With mTASK, we obtain for Mg2SnSiN4 (I-42m) a calculated minimum vertical band gap of 3.145 eV.
With GW (G0W0@PBEsol), we obtain for BiSCl (P6_3mc, No. 186) a calculated minimum vertical band gap of 2.347 eV. Experiment gives BiSCl (Pnma) a band gap of 1.9 eV (powder).